Simulation summary

formula  space group  case  functional  remark  ω_max(Γ) [cm^-1]  expt.
BaCaBeSb2  Cmc21  at 1.5 GPa  PBEsol  without LO-TO splitting  379  -
S4Se2Sn2Zr  Cm, no. 8  +1.5% (010) biaxial strain, out-of-plane dimension fixed  HSE06+D3(BJ)  without LO-TO splitting  335  -
Cu2SrTe2  I4/mmm, no. 139  ε = +2.4% along [100], all other strain components zero  BLYP  without LO-TO splitting  121  -
CoO12Sc6  R-3, no. 148  -  PBEsol  without LO-TO splitting  660  -
LiScTe2  P3m1  -  PBEsol  without LO-TO splitting  337  -
ScIrCoGa  F-43m  -  HSE06  without LO-TO splitting  302  -
AuHfZn  P-6m2, no. 187  -  PBEsol  without LO-TO splitting  213  -
AuMoZr2  Fm-3m, no. 225  (001)-plane biaxial strain: +1%  EAM (force field)  without LO-TO splitting  185  -
K2Na2O4Pb  C2/m, no. 12  -  PBEsol  without LO-TO splitting  450  -
BaN2O8Zr  P-3m1, no. 164  -  r²SCAN  without LO-TO splitting  1098  -
Ge2PdS4SeTe  P1, no. 1  -  r²SCAN+D3(BJ)  without LO-TO splitting  337  -
NiAs-type ScTe  P6_3/mmc, no. 194  +1% [1-100] uniaxial strain  r²SCAN  without LO-TO splitting  210  -
kesterite-type Cu2Se4SnZn  -  (100)-plane biaxial strain: +1%  vdW-DF3-opt1  without LO-TO splitting  217  unstrained Cu2Se4SnZn (I-4): highest zone-centre phonon 236 cm⁻¹ (powder, Raman)
PPdRu  P4/nmm, no. 129  -  PBEsol  without LO-TO splitting  460  -
NiTaTi2  P4/mmm, no. 123  -  r²SCAN  without LO-TO splitting  253  -
FeLu2O6Zn  R-3, no. 148  -  r²SCAN  doubtful; without LO-TO splitting  645  -
WOI4  I4/m  -  vdW-DF-cx  without LO-TO splitting  561  -
Co2NbRu4Ta  I4/mmm, no. 139  -  r²SCAN  without LO-TO splitting  248  -
Zr2Co2Ag  Immm  +1.5% biaxial strain in the (001) plane  PBEsol  without LO-TO splitting  275  -
P4Pb4Ru  P1, no. 1  -  r²SCAN  without LO-TO splitting  340  -
As3BiCd2Pb2  C2, no. 5  constrained to the Cd2Sn2BiAs3 lattice  PBEsol  without LO-TO splitting  208  -
AgBrO2Sr2  R-3m, no. 166  -  PET-MAD-S 1.6 (machine-learned potential)  without LO-TO splitting  537  -
GaOSc3  P6_3/mmc, no. 194  -  PBEsol  without LO-TO splitting  609  -
Pb3CdSn2Te6  Amm2  -  r²SCAN  without LO-TO splitting  115  -